First-principles data

Task: estimate the PBE result for the zirconium niobium carbide ZrNbC2 [P4/mmm].
Answer: calculated energy gap 0.00 eV

Q: What does HSE06@PBE give for orthorhombic SiS2 [Ibam]?
A: The calculated energy gap is 3.83 eV.

Q: What does PBEsol give for the zirconium titanium niobium silicide ZrTiNb2Si4 [Pmmm] (1:1 superlattice)?
A: The calculated energy gap is 0.00 eV.

Q: What does PBE+SOC give for anatase titanium dioxide?
A: The calculated energy gap is 2.16 eV.
Measurements on it find a band gap of 3.28 eV (anatase, commercial powder, 9 m2/g).

Q: What does HSE06@PBE give for the magnesium zinc cadmium telluride Mg2ZnCdTe4 [P-4m2] (2:2 superlattice)?
A: The calculated energy gap is 2.29 eV.

Task: estimate the HSE06 result for CdPbHg2Se4 [P3m1] (1 + 1 superlattice).
Answer: calculated energy gap 0.75 eV

Task: estimate the PBE result for SnZrS3Te [P1] (1:1 superlattice).
Answer: calculated energy gap 0.77 eV

Q: What does r2SCANh give for Cd2MgZnO4 [P-4m2] (1 + 1 superlattice)?
A: The calculated energy gap is 1.64 eV.

Task: estimate the TPSS result for the lithium scandium selenide LiScSe2 [P-6m2].
Answer: calculated energy gap 0.80 eV

Q: What does PBE0@PBE give for AlGaIn2As2P2 [Pmm2] (3:3 superlattice)?
A: The calculated energy gap is 2.34 eV.

Task: estimate the PBE+D3(BJ) result for the copper silver indium sulfide CuAgIn2S4 [P-4m2] (2:2 superlattice) (remark: doubtful: so small a gap may close between the k-points).
Answer: calculated energy gap 0.07 eV

Task: estimate the r2SCAN+rVV10 result for a two-dimensional structure of GeBiSbTe4.
Answer: calculated energy gap 0.57 eV

Q: What does GW (G₀W₀@PBE) give for tungsten(VI) oxide [P4/nmm]?
A: The calculated energy gap is 1.19 eV.
As measured, WO3 (P21/c) has a band gap of 2.7 eV (indirect).

Q: What does PBEsol give for the indium gallium nitride InGaN2 [Cm]?
A: The calculated energy gap is 0.33 eV.
When In0.5Ga0.5N (alloy, wurtzite, P63mc) is measured, the band gap is 1.75 eV (film, 295 K, optical absorption).

Q: What does PBE+D3(BJ) give for a two-dimensional structure of WSTe?
A: The calculated energy gap is 1.36 eV.

Q: What does HSE06 give for In2PAs [P-4m2]?
A: The calculated energy gap is 0.65 eV.

Task: estimate the B3LYP result for CdZnSeTe [Pmm2] (1:1 superlattice).
Answer: calculated energy gap 1.77 eV

Q: What does RPBE give for the indium gallium aluminum nitride InGaAl2N4 [P3m1] (1:1 superlattice)?
A: The calculated energy gap is 1.47 eV.

Q: What does HSEsol give for a sheet of GeSb2Te4 (two layers, parallel, Te over Te) (remark: doubtful: the step to a band edge, which was taken from another method's bands, may not hold here)?
A: The calculated energy gap is 0.00 eV.

Task: estimate the PBE result for the tantalum titanium niobium carbide TaTiNb2C2 [P3m1] (2:2 superlattice).
Answer: calculated energy gap 0.00 eV

Q: What does HSE06@PBE give for a two-dimensional structure of platinum diselenide (bilayer, parallel stacking, Se above subsurface Se)?
A: The calculated energy gap is 0.50 eV.

Q: What does r2SCAN give for alpha-tungsten?
A: The calculated energy gap is 0.00 eV.
As measured, W (Im-3m) has a band gap of 0 eV (a metal, no gap).

Task: estimate the BLYP+D3(BJ) result for a two-dimensional structure of In2SeS (double layer, interlayer rotation 180°, S at the Se top site).
Answer: calculated energy gap 1.06 eV

Task: estimate the PBEsol result for BiIn2SbS4 [C2/m].
Answer: calculated energy gap 0.00 eV